{"compound": "tetragonal CHN", "system": "at 0.5 GPa", "method": "LDA", "remark": "without LO-TO splitting", "ω_max(Γ) [cm⁻¹]": 2873}
{"compound": "tetragonal Zr-Hf-Cu compound ZrHfCu", "space_group": "P4/mmm", "method": "PET-OMat-S (machine-learned potential)", "formation enthalpy [eV/atom]": -0.15}
{"compound": "Pb2ZnSe2Te", "space_group": "I-4m2", "method": "PBEsol", "crystal density [g/cc]": 6.283, "mean distance to the closest neighbouring atom [Å]": 2.736, "unit-cell parameter a [Å]": 4.327, "unit-cell edge length c [Å]": 21.60, "average distance from the Pb site to its 4 nearest neighbors [Å]": 2.998}
{"compound": "orthorhombic sodium mercury gallium sulfide (NaHg2GaS4)", "space_group": "Ama2", "method": "PET-OMat-S (machine-learned potential)", "average volume per atom [A^3/atom]": 25.5}
{"compound": "tetragonal tantalum niobium silicide (TaNb2Si2)", "space_group": "P4/mbm", "system": "+1.6% biaxial strain in the (110) plane", "method": "MACE-MPA-0 (machine-learned potential)", "energy difference ΔE with respect to the unstrained lattice [meV atom⁻¹]": 9.593, "average in-plane stress (σ_xx + σ_yy)/2 (tensile > 0) [GPa]": 5.953}
{"compound": "rhombohedral gadolinium potassium sulfide (GdKS2)", "space_group": "R-3m", "method": "PBEsol", "average volume per atom [A^3/atom]": 25.6, "measured": "volume 26.20 Å³/atom (303 K, diffraction)"}
{"compound": "Rb2N2F", "space_group": "C2/m", "method": "PET-MAD-S 1.6 (machine-learned potential)", "remark": "without LO-TO splitting", "ω_max(Γ) [cm⁻¹]": 1944}
{"compound": "Cu3Au-type Ni3Pt", "system": "spins alternating (111) planes", "method": "PBEsol", "net spin moment [μB per atom]": 0.00, "measured": "Ni3Pt (Cu3Au type (L1_2), ordered, Pm-3m): saturation moment per atom 0.38 μB (annealed, ordered; extrapolated to 0 K)"}
{"compound": "tetragonal Sc-Ti-Co-In compound ScTiCoIn", "space_group": "P4mm", "method": "LDA", "formation enthalpy [eV/atom]": -0.39}
{"compound": "orthorhombic hafnium zirconium tantalum nitride (Hf3Zr3Ta2N2)", "space_group": "Fmmm", "method": "PET-OMAD-S (machine-learned potential)", "K_0 [GPa]": 152}
{"compound": "HfNb5AlN7", "space_group": "I4mm", "method": "PBEsol", "computed band-gap energy [eV]": 0.00}
{"compound": "Zr2SiGeO8", "space_group": "I-4m2", "method": "r2SCAN", "threshold energy for strong absorption (10 per micrometer) [eV]": 5.546, "R at 589 nm [%]": 11.46, "n(589 nm)": 2.023, "k (589 nm)": 0.000, "n(193 nm)": 2.644, "k (193 nm)": 0.810}
{"compound": "orthorhombic Ti-Au compound Ti2Au3", "space_group": "Cmcm", "method": "PBEsol", "formation enthalpy [eV/atom]": -0.45}
{"compound": "Nb4TiC3", "space_group": "P63/mmc", "system": "at 4 GPa", "method": "PET-MAD-S 1.6 (machine-learned potential)", "average volume per atom [A^3/atom]": 13.1}
{"compound": "Ti4AuAsP2", "space_group": "P-6m2", "method": "revTPSS", "remark": "doubtful: it includes the strain energy of another functional's geometry", "formation enthalpy [eV/atom]": -0.93}
{"compound": "rhombohedral YCsCl2Br2", "space_group": "R3m", "method": "PBEsol", "remark": "doubtful", "electron band mass [m_e]": 1.69}
{"compound": "triclinic vanadium nitride (VN4)", "space_group": "P-1", "method": "r2SCAN", "remark": "not the ground state; doubtful", "formation enthalpy [eV/atom]": 0.16}
{"compound": "tetragonal Fe-Al compound Fe4Al", "space_group": "I4/m", "method": "r2SCAN-L", "remark": "doubtful: it includes the strain energy of another functional's geometry", "formation enthalpy [eV/atom]": -0.11}
{"compound": "Fe3Mn2Ni5", "space_group": "P3m1", "method": "PBEsol", "remark": "doubtful", "net spin moment [μB per atom]": 0.64}
{"compound": "tetragonal Ca3SbBrCl2", "space_group": "P4/mmm", "method": "PBEsol", "c13 [GPa]": 10.71, "c33 [GPa]": 85.93, "c44 [GPa]": 15.57, "Poisson's ratio (Hill)": 0.239, "longitudinal wave velocity of the polycrystalline aggregate [km/s]": 4.532, "S-wave velocity of the polycrystalline material [km/s]": 2.654}
{"compound": "trigonal Ti3SeTe5", "space_group": "P3m1", "system": "+4.5% shear strain between [1-100] and [11-20]", "method": "r2SCAN+D3(BJ)", "D(E) averaged from about 0.2 eV below to about 0.2 eV above E_F [states/eV per atom]": 0.406, "energy difference ΔE with respect to the unstrained lattice [meV atom⁻¹]": 5.382, "shear stress τ [GPa]": 1.529}
{"compound": "tetragonal yttrium bismuth carbide (Y2BiC2)", "space_group": "I4/mmm", "method": "WC", "D(E) averaged from about 0.2 eV below to about 0.2 eV above E_F [states/eV per atom]": 0.307}
{"compound": "Ge20H46N2O2Zn2", "space_group": "P-1", "method": "LDA", "remark": "doubtful: it includes the strain energy of another functional's geometry", "formation enthalpy [eV/atom]": -0.01}
{"compound": "orthorhombic ordered In0.2Al0.8N", "space_group": "Imm2", "method": "r2SCAN", "K_0 [GPa]": 195}